DFT results

## LiF (lithium fluoride) (#225)
r²SCAN+rVV10 results
net magnetic moment: 0.00 μB/atom

## BaPdH3 (barium palladium hydride) (#221)
DFT-PBEsol results
formation energy: -0.56 eV/atom

## calcite-type GaBO3 (#167)
DFT-r2SCAN results
net magnetic moment: 0.00 μB/atom

## Ni-Au-Sn compound NiAuSn2 (#164)
DFT-r2SCAN results
volume: 19.5 Å³/atom

## AgInI2 (I4/mcm)
r²SCAN+rVV10 results
net magnetic moment: 0.00 μB/atom

## K-Au compound KAu5 (#191)
r²SCAN+rVV10 results
formation energy: -0.21 eV/atom

## Cs2S3 (Cmc21)
r²SCAN+rVV10, for one domain at 0 K results
size of the longitudinal piezoelectric coefficient d along c: 7.9 pC/N

## BaMgF4 (barium magnesium fluoride) (#36)
DFT-HSE06 results
calculated band gap: 9.31 eV
observed: optical gap = 9.5 eV (absorption onset from transmission and excitation spectra)